Computed values

1. vacancy-ordered double perovskite Cs<sub>2</sub>SnCl<sub>6</sub>, under biaxial strain of -2% in the (001) plane: PET-OMAD-S+D3(BJ) (machine-learned potential) volume 28 Å^3/atom; vs experiment: unstrained Cs2SnCl6 (Fm-3m): volume 30.77 Å³/atom (diffraction)
2. NbMoGe<sub>2</sub>Si<sub>2</sub> (#6): r²SCAN average DOS within approximately ±0.4 eV of the Fermi level 0.308 states/eV per atom
3. ScAlGeO (#166): PBEsol E<sub>form</sub> -1.5 eV atom⁻¹
4. ZrSiO<sub>4</sub> (#26): PBE mass density 4.586 g/cc, average distance from each atom to its closest neighbor 1.852 Å, a 3.038 Å, unit-cell parameter b 5.078 Å, lattice parameter c 8.604 Å, average Si-site bond length (7 nearest neighbors) 2.030 Å; vs experiment: ZrSiO4 (zircon (high), I41/amd): density 4.68 g/cm³